MgB₂Br₈ (P-3m1), pressure: 8 GPa by DFT-LDA → calculated lowest direct band-gap energy E_dir 1.546 eV
Ba₂ZrSnO₆ (P4/mmm), under biaxial strain of -1.2% in the (001) plane by DFT (r2SCAN) → calculated lowest direct band-gap energy E_dir 3.093 eV; vs lab value: unstrained BaZr0.5Sn0.5O3 (alloy, Pm-3m): band gap = 4.2 eV (UV-vis diffuse reflectance at room temperature)
Lu₂YSc₃O₉ (P3m1), under biaxial strain of -1.5% in the (0001) plane by hybrid DFT (HSE06) → calculated lowest direct band-gap energy E_dir 5.676 eV
InGaAl₂O₆ (R3), uniaxial [0001] strain of +2.4% by DFT (r2SCAN) → calculated lowest direct band-gap energy E_dir 3.738 eV
Hf₂SnSiO₈ (P-1), under biaxial strain of -1% in the (010) plane by HSE06@PBE → calculated lowest direct band-gap energy E_dir 4.938 eV
ordered AlSe₀.₇₅S₀.₂₅ (P3m1) by PBE+D3(BJ) → calculated lowest direct band-gap energy E_dir 2.178 eV
ZnO (F-43m) by PBE+D3(BJ) → calculated lowest direct band-gap energy E_dir 0.647 eV; vs lab value: band gap = 3.27 eV (zinc blende)
10H-SiC (P3m1) by DFT (PBEsol) → calculated lowest direct band-gap energy E_dir 3.013 eV; vs lab value: SiC (3C, F-43m): smallest direct gap = 6.0 eV (298 K)
zirconium(IV) sulfide, two-dimensional (2D) nanosheet, biaxial strain ε∥ = -1.5% by HSEsol → calculated lowest direct band-gap energy E_dir 2.536 eV
CdZn3S4 (Pm), -2.4% biaxial strain in the (100) plane, other dimensions held by DFT (PBEsol) → calculated lowest direct band-gap energy E_dir 1.769 eV; vs lab value: Cd0.25Zn0.75S (alloy, P63mc): band gap = 3.2 eV (film, optical absorption)
Ba2NF (P-3m1) by DFT (PBE) → calculated lowest direct band-gap energy E_dir 1.666 eV
NaCl-type barium telluride by PBEsol+SOC → calculated lowest direct band-gap energy E_dir 1.600 eV